According to vdW-DF-cx, MAX-phase Cr2AlC has a shear modulus of a randomly oriented polycrystal of 139 GPa, a polycrystalline Young's modulus E of 334 GPa, a Poisson's ratio of a randomly oriented polycrystal of 0.201, an elastic constant C11 of 366 GPa, an elastic constant C12 of 73.8 GPa and an elastic constant C13 of 108 GPa. In experiments on it, the shear modulus is 121 GPa (ceramic), the Young's modulus is 288 GPa and the Poisson's ratio is 0.2.
According to rev-vdW-DF2, matlockite-type BaClF has a shear modulus of a randomly oriented polycrystal of 20.8 GPa, a polycrystalline Young's modulus E of 54.3 GPa, a Poisson's ratio of a randomly oriented polycrystal of 0.306, an elastic constant C11 of 75.9 GPa, an elastic constant C12 of 26.7 GPa and an elastic constant C13 of 36.9 GPa. In experiments on it, the C11 is 71.9 GPa (sound velocities), the C12 is 28.2 GPa (sound velocities) and the C13 is 31.9 GPa (sound velocities).
According to r²SCAN+U, cubic Mn3Al2Si3O12 (space group Ia-3d, No. 230) has a shear modulus of a randomly oriented polycrystal of 95.0 GPa, a polycrystalline Young's modulus E of 242 GPa, a Poisson's ratio of a randomly oriented polycrystal of 0.274, an elastic constant C11 of 309 GPa, an elastic constant C12 of 113 GPa and an elastic constant C13 of 113 GPa. Experiment gives Mn3Al2Si3O12 (Ia-3d) a shear modulus of 96.3 GPa (Brillouin scattering), a Poisson's ratio of 0.274 (garnet, 298 K, Hill average from single-crystal constants, resonance), a C11 of 309.5 GPa (spessartite, garnet, single crystal, 298 K, 95 mol% spessartite) and a C12 of 113.5 GPa (spessartite, garnet, single crystal, 298 K, 95 mol% spessartite).
At the HSE06 level, cubic perovskite KNbO3 shows a shear modulus of a randomly oriented polycrystal of 130 GPa, a polycrystalline Young's modulus E of 320 GPa, a Poisson's ratio of a randomly oriented polycrystal of 0.236, an elastic constant C11 of 436 GPa, an elastic constant C12 of 85.4 GPa and an elastic constant C13 of 85.4 GPa. Experiment gives it a C11 of 255 GPa (cubic, high-temperature cubic phase) and a C12 of 80 GPa (cubic, high-temperature cubic phase).